How well do first-principles methods describe DyTl (Pm-3m)?

Lattice constant a. Calculations give 3.772 Å with GGA-PBEsol. Measurements give 3.743 Å (CsCl type, X-ray diffraction).

Volume. Calculations give 26.84 Å³/atom with GGA-PBEsol, 27.38 Å³/atom with GGA-PBE, 27.59 Å³/atom with MACE-MPA-0 (machine-learned potential) and 26.72 Å³/atom with r²SCAN. Measurements give 26.22 Å³/atom (diffraction).